Calculated properties

NiO in Fm-3m, transition: Néel by r2SCAN linear response, Monte Carlo → AFM transition temperature T_N from linear-response Jij 423 K; vs experiment: Néel temperature = 523 K
BaCoON in P3₁, No. 144 by r2SCAN linear response, Monte Carlo → AFM transition temperature T_N from linear-response Jij 957 K
Fe₂Se₅ in Cmm2, No. 35 by r2SCAN linear response, Monte Carlo → AFM transition temperature T_N from linear-response Jij 462 K
KMn₄Sb₃ in P4/mmm, No. 123, transition: Néel by r2SCAN linear response, Monte Carlo → AFM transition temperature T_N from linear-response Jij 267 K
LaBi₃Fe₄O₁₂ in R3c, No. 161 by r2SCAN linear response, Monte Carlo → AFM transition temperature T_N from linear-response Jij 659 K
AgFeSe₂ in Pna2₁, No. 33, transition: Néel by PBE+U linear response, Monte Carlo → AFM transition temperature T_N from linear-response Jij 655 K
Ruddlesden-Popper Sr₃Fe₂O₆ by r2SCAN linear response, Monte Carlo → AFM transition temperature T_N from linear-response Jij 426 K
Sr₂NiH₂O₂ in I4/mmm, No. 139 by r2SCAN linear response, Monte Carlo → AFM transition temperature T_N from linear-response Jij 590 K
manganese chloride (MnCl₂) in P4₂/mnm, No. 136, transition: Néel by r2SCAN linear response, Monte Carlo → AFM transition temperature T_N from linear-response Jij 144 K; vs experiment: MnCl2 (R-3m): Néel temperature = 2 K
K₂NiPdF₆ in P4/m, No. 83, transition: Néel by PBE+U linear response, Monte Carlo → AFM transition temperature T_N from linear-response Jij 404 K
RbFeZnAs2 in P42/mmc by r2SCAN linear response, Monte Carlo → AFM transition temperature T_N from linear-response Jij 802 K
Ni₂MnSe₃ in P6̄m2, No. 187 by r2SCAN linear response, Monte Carlo → AFM transition temperature T_N from linear-response Jij 597 K
Ge2VO6 in P42/mnm, transition: Néel by r2SCAN+U linear response, Monte Carlo → AFM transition temperature T_N from linear-response Jij 22 K
rubidium ferrite (RbFeO₂) in I4̄2d, No. 122 by r2SCAN linear response, Monte Carlo → AFM transition temperature T_N from linear-response Jij 1023 K
NaAgMnTe₂ in Fdd2, No. 43, transition: Néel by r2SCAN linear response, Monte Carlo → AFM transition temperature T_N from linear-response Jij 165 K
VCoAs in Pnma by r2SCAN linear response, Monte Carlo → AFM transition temperature T_N from linear-response Jij 595 K
BaSrNi₂O₄ in C2/m, No. 12, transition: Néel by r2SCAN linear response, Monte Carlo → AFM transition temperature T_N from linear-response Jij 328 K
K₂ZnNiF₆ in P4/mmm, No. 123 by r2SCAN linear response, Monte Carlo → AFM transition temperature T_N from linear-response Jij 55 K
InVCl2F2 in P4/mmm by r2SCAN linear response, Monte Carlo → AFM transition temperature T_N from linear-response Jij 44 K
K2MnCl5 in P4/mmm by r2SCAN linear response, Monte Carlo → AFM transition temperature T_N from linear-response Jij 85 K
K2NiF4-type La₂NiO₄ by r2SCAN linear response, Monte Carlo → AFM transition temperature T_N from linear-response Jij 265 K; vs experiment: La2NiO4 (orthorhombic Bmab, Cmce): Néel temperature = 327 K (oxygen excess near zero, sample dependent)
CuO in I4/mmm by r2SCAN linear response, Monte Carlo → AFM transition temperature T_N from linear-response Jij 262 K; vs experiment: CuO (phase not stated): Néel temperature = 230 K (bulk, upper of two antiferromagnetic transitions)
BaFe₄O₇ in P6₃/m, No. 176 by r2SCAN linear response, Monte Carlo → AFM transition temperature T_N from linear-response Jij 982 K; vs experiment: BaFe4O7 (phase not stated): Néel temperature = 945 K (Mossbauer spectroscopy)
CuZnP₂O₇ in C2, No. 5 by r2SCAN linear response, Monte Carlo → AFM transition temperature T_N from linear-response Jij 12 K